Simulation summary

Formula & Space group & System & Theory & Remark & Average volume per atom [Å³/atom] & experiment \\
\hline
C15 LaRh2 & No. 227 & - & r2SCAN & - & 19 & volume 18.63 Å³/atom (diffraction) \\
zinc-blende gallium monophosphide & No. 216 & - & r2SCAN+SOC & - & 20 & volume 20.24 Å³/atom (diffraction) \\
W2CoB2 & Immm & - & r2SCAN & - & 10 & volume 10.26 Å³/atom (diffraction) \\
trigonal Pt2Al3 & No. 164 & under biaxial strain of -3% in the (0001) plane & MACE-MPA-0 (machine-learned potential) & - & 16 & - \\
tetragonal ordered Hf0.25Zr0.5Ti0.25N & No. 123 & - & RPBE & - & 12 & - \\
3C-carborundum & - & +2% [110] uniaxial strain & Vashishta (force field) & - & 10 & unstrained SiC (F-43m): volume 10.35 Å³/atom (diffraction) \\
cubic wolfram & No. 229 & - & EAM (force field) & - & 16 & volume 15.85 Å³/atom (298 K, diffraction) \\
tetragonal HfSiC2 & No. 115 & under biaxial strain of +0.75% in the (001) plane & r2SCAN & - & 13 & - \\
TiWIrAl & F-43m & - & PET-MAD-S 1.6 (machine-learned potential) & - & 15 & - \\
rhombohedral BaHgO2 & No. 166 & - & PET-MAD-S 1.6+D3(BJ) (machine-learned potential) & - & 24 & BaHgO2 (P6322): volume 20.59 Å³/atom (diffraction) \\
rock-salt NaCl & - & - & BLYP & - & 24 & volume 22.43 Å³/atom (298 K, diffraction) \\
tetragonal Ge2Si & No. 141 & - & GFN1-xTB (tight binding) & - & 24 & - \\
zinc-blende boron nitride & - & under biaxial strain of +1% in the (111) plane & PBE & - & 6 & unstrained BN (F-43m): volume 5.91 Å³/atom (diffraction) \\
cubic ordered K0.75Li0.25F & No. 221 & - & optB88-vdW & - & 17 & - \\
zinc-blende CdS & F-43m & - & PET-OMAD-S (machine-learned potential) & - & 25 & volume 24.81 Å³/atom (diffraction) \\
RhZn & Pm-3m & - & PET-OMAD-S (machine-learned potential) & - & 13 & - \\
vacancy-ordered double perovskite rubidium hexachlorotitanate(IV) & - & - & r2SCAN & - & 28 & volume 27.13 Å³/atom (diffraction) \\
cubic ordered In0.75Ga0.25Sb & No. 215 & - & r2SCAN & - & 34 & - \\
alpha-caesium chloride & - & - & PBEsol & - & 34 & volume 35.04 Å³/atom (diffraction) \\
trigonal Hf2TiC2N & No. 164 & - & PBEsol & - & 11 & - \\
hexagonal TiGe & No. 194 & - & r2SCAN & doubtful & 21 & - \\
TaIrCo2 & P4/mmm & - & SevenNet-l3i5 (machine-learned potential) & - & 13 & - \\
2H-zinc(II) sulfide & - & under 16 GPa & PBEsol & - & 17 & ZnS (P63mc) at ambient pressure: volume 19.81 Å³/atom (diffraction) \\
rutile ruthenium oxide & - & under biaxial strain of +1.5% in the (001) plane & r2SCAN & - & 11 & unstrained RuO2 (P42/mnm): volume 10.46 Å³/atom (diffraction) \\
trigonal Au2PdIn & No. 156 & - & PBEsol & - & 17 & - \\
hcp metallic lithium & No. 194 & -3% [0001] uniaxial strain & MEAM (force field) & - & 21 & unstrained Li (P63/mmc): volume 21.34 Å³/atom (78 K, diffraction) \\
NaTl-type lithium aluminide & - & -1.5% [111] uniaxial strain & PW91 & - & 16 & - \\
antifluorite disodium telluride & - & -2% [001] uniaxial strain & LDA & - & 30 & unstrained Na2Te (Fm-3m): volume 32.42 Å³/atom (diffraction) \\
PbFCl-type SrFCl & - & - & PBEsol & - & 19 & volume 19.74 Å³/atom (diffraction) \\
trigonal ordered AlP0.5As0.5 & No. 156 & under biaxial strain of +1.2% in the (11-20) plane & r2SCAN & - & 22 & - \\
hexagonal BaScGeH & No. 187 & - & PET-OMAD-S (machine-learned potential) & - & 22 & - \\
cubic ordered Ba0.875Sr0.125 & No. 225 & - & r2SCAN & - & 66 & - \\